DFT results

Within DFT-PBEsol, Mo3GaC2 (P63/mmc) is found to have an elastic constant C33 of 359.0 GPa, an elastic constant C44 of 128.1 GPa, a Poisson's ratio (Hill average) of 0.292, a longitudinal speed of sound in a polycrystal of 6.714 km/s, a transverse speed of sound in a polycrystal of 3.639 km/s and an elastic Debye temperature of 525.8 K.
Within DFT-PBEsol, ZrNbNi12Sb2 (I4/mmm) is found to have an elastic constant C33 of 291.9 GPa, an elastic constant C44 of 105.3 GPa, a Poisson's ratio (Hill average) of 0.316, a longitudinal speed of sound in a polycrystal of 5.717 km/s, a transverse speed of sound in a polycrystal of 2.963 km/s and an elastic Debye temperature of 427.1 K.
Within DFT-r2SCAN, CsAcSe2 (P63/mmc) (lattice parameters set to CsAcTe2 values) is found to have an elastic constant C33 of 24.77 GPa, an elastic constant C44 of 4.91 GPa, a Poisson's ratio (Hill average) of 0.181, a longitudinal speed of sound in a polycrystal of 2.313 km/s, a transverse speed of sound in a polycrystal of 1.444 km/s and an elastic Debye temperature of 131.6 K.
Sc4ZnC2Pb (P-6m2) was studied in DFT-r2SCAN, where its elastic constant C33 equals 149.2 GPa, its elastic constant C44 equals 25.36 GPa, its Poisson's ratio (Hill average) equals 0.283, its longitudinal speed of sound in a polycrystal equals 5.146 km/s, its transverse speed of sound in a polycrystal equals 2.830 km/s and its elastic Debye temperature equals 358.0 K.
NaBaAgSnS4 (I-4) was studied in DFT-r2SCAN, where its elastic constant C33 equals 48.21 GPa, its elastic constant C44 equals 15.31 GPa, its Poisson's ratio (Hill average) equals 0.342, its longitudinal speed of sound in a polycrystal equals 3.790 km/s, its transverse speed of sound in a polycrystal equals 1.858 km/s and its elastic Debye temperature equals 209.9 K.
Within DFT-PBEsol, HfZr4Zn5 (P4/mmm) is found to have an elastic constant C33 of 155.5 GPa, an elastic constant C44 of 79.84 GPa, a Poisson's ratio (Hill average) of 0.313, a longitudinal speed of sound in a polycrystal of 4.812 km/s, a transverse speed of sound in a polycrystal of 2.509 km/s and an elastic Debye temperature of 320.5 K.
Measurements on CO2 (Pa-3) at ambient pressure find a Poisson's ratio of 0.26 (80 K). Within rVV10, CO2 (P42/mnm) (at 4 GPa) is found to have an elastic constant C33 of 48.81 GPa, an elastic constant C44 of 18.81 GPa and a Poisson's ratio (Hill average) of 0.359.
Within BLYP, LaPdAl5 (P4/mmm) is found to have an elastic constant C33 of 128.0 GPa, an elastic constant C44 of 30.43 GPa, a Poisson's ratio (Hill average) of 0.231, a longitudinal speed of sound in a polycrystal of 5.107 km/s, a transverse speed of sound in a polycrystal of 3.022 km/s and an elastic Debye temperature of 359.2 K.
Within DFT-HSE06, CaCo2Sn2 (I4/mmm) is found to have an elastic constant C33 of 143.7 GPa, an elastic constant C44 of 36.47 GPa, a Poisson's ratio (Hill average) of 0.279, a longitudinal speed of sound in a polycrystal of 4.657 km/s, a transverse speed of sound in a polycrystal of 2.577 km/s and an elastic Debye temperature of 316.8 K.
Within DFT-r2SCAN, Sc4ZrFe5 (P4/mmm) (P = 6 GPa) is found to have an elastic constant C33 of 210.7 GPa, an elastic constant C44 of 48.51 GPa, a largest spin moment on one atom of 2.314 μB, a Poisson's ratio (Hill average) of 0.307, a longitudinal speed of sound in a polycrystal of 5.562 km/s and a transverse speed of sound in a polycrystal of 2.934 km/s.
Cd4STe3 (R3m) was studied in DFT-PBEsol, where its elastic constant C33 equals 73.65 GPa, its elastic constant C44 equals 12.14 GPa, its Poisson's ratio (Hill average) equals 0.355, its longitudinal speed of sound in a polycrystal equals 3.352 km/s, its transverse speed of sound in a polycrystal equals 1.591 km/s and its elastic Debye temperature equals 168.3 K.
Within DFT-r2SCAN, Cs2ScBr5 (P4/mmm) (lattice parameters set to Cs2ScCl5 values) is found to have an elastic constant C33 of 80.90 GPa, an elastic constant C44 of 11.11 GPa, a Poisson's ratio (Hill average) of 0.302, a longitudinal speed of sound in a polycrystal of 3.053 km/s, a transverse speed of sound in a polycrystal of 1.624 km/s and an elastic Debye temperature of 164.5 K.